SrPdSb (P63/mmc, no. 194) by r²SCAN -> volume 27.5 Å³/atom
Hf6CNO (P312, no. 149) by HSE06 -> volume 15.6 Å³/atom
CsK2Rb2F5 (C2/m) by PBEsol -> volume 21.6 Å³/atom
orthorhombic NiGe (Pnma, no. 62), -1% uniaxial strain along [001] by r²SCAN -> volume 13.2 Å³/atom; vs lab value: unstrained NiGe (Pnma): volume 13.40 Å³/atom (diffraction)
W5Mo4 (I4/mmm, no. 139), at 10 GPa by r²SCAN -> volume 15.3 Å³/atom
Au3Zn (I4/mmm) by r2SCAN+SOC -> volume 16.5 Å³/atom; vs lab value: Au3Zn (Cmce): volume 16.26 Å³/atom (diffraction)
TiTaGe2 (Pmmm, no. 47) by LDA -> volume 15.4 Å³/atom
V (Im-3m) by HSE06 -> volume 13.0 Å³/atom; vs lab value: volume 13.86 Å³/atom (diffraction)
BeZn3S3Se (R3m, no. 160) by AM05 -> volume 18.9 Å³/atom
MnPtNi4 (Cmmm, no. 65), +0.75% uniaxial strain along [100] by r²SCAN -> volume 11.9 Å³/atom
TiSi3C4 (P3m1, no. 156), at 2.5 GPa by PET-OMAD-S (machine-learned potential) -> volume 10.9 Å³/atom
Co2Pt8ZnCd (I4/mmm, no. 139) by PBEsol -> volume 14.4 Å³/atom